First-principles data

formula; symmetry; case; functional; remark; result; expt.
Co4TaZrSi4; C2/m, monoclinic; -; DFT-PBEsol; -; avg. NN distance at the Ta site (16 neighbors) 2.910 Å; -
WSSe; R3m, rhombohedral; -; r2SCAN+rVV10; -; calculated minimum direct band gap 1.922 eV; WSSe (alloy, P63/mmc): optical gap 1.77 eV (1 layer, micro-photoluminescence peak)
TaNb3N4; Pmm2; -; DFT-PBE; -; electron effective mass m* 0.48 m₀; -
NiCu2; I4/mmm, tetragonal; -; DFT (LDA); -; average vF 4.846 10⁵ m/s; -
SrBi2Te4; -; freestanding sheet; vdW-DF-C09; -; conduction band minimum below the vacuum level 4.4 eV; -
YAlN2; P-6m2; -; RPBE; doubtful: the gap is so narrow that the bands may be inverted; electron effective mass m* 0.11 m₀; -
PbGe3SSe3; Pm, monoclinic; -; PBE0@PBE; -; calculated minimum direct band gap 1.823 eV; -
NbN; P63mc, hexagonal; at p = 6 GPa; DFT-PBEsol; -; "electronic DOS in a window of about ±0.2 eV centered on the Fermi energy 0.286 states/eV per atom; average vF 3.251 10⁵ m/s"; -
IrRu3O8; Cmmm; -; DFT-PBEsol; -; electronic DOS in a window of about ±0.4 eV centered on the Fermi energy 0.546 states/eV per atom; -
orthorhombic PbCl2; -; +2.25% biaxial strain parallel to (010), zero out-of-plane strain; DFT-PBEsol; doubtful; directionally averaged hole effective mass (harmonic mean) 5.982 m₀; -
Mn3Fe3Sn2; P-6m2, hexagonal; -; revTPSS; doubtful: it includes the strain energy of another functional's geometry; E_f 0.0 eV/atom; -
Zr2TaC3; P-3m1, trigonal; -; r2SCAN+rVV10; -; electronic DOS in a window of about ±0.2 eV centered on the Fermi energy 0.233 states/eV per atom; -
Zr2TiN3; P21/m, monoclinic; -; PET-MAD-S 1.6 (machine-learned potential); -; E_f -1.9 eV/atom; -
14H-SiC; P3m1; +1.5% biaxial strain in the (10-10) plane, other dimensions held; DFT (r2SCAN); -; electron effective mass m* 0.46 m₀; unstrained SiC (phase not stated): electron mass 0.6 m_e
HfPtS4; P2/m, monoclinic; -; DFT (LDA); -; calculated band gap 0.6 eV; -
rock salt NbC; -; -; DFT-PBEsol; -; volume 11 Å³ per atom; volume 11.16 Å³/atom (diffraction)